DFT results

With PET-OMAD-S (machine-learned potential), we obtain for Ba2MgB2O6 (R-3m) an atomic volume of 12 Å3/atom. When it is measured, the volume is 12.38 Å³/atom (diffraction).
Calculations on Cu2TeBr6 (R-3) with PET-OMat-S+D3(BJ) (machine-learned potential) yield an atomic volume of 27 Å3/atom.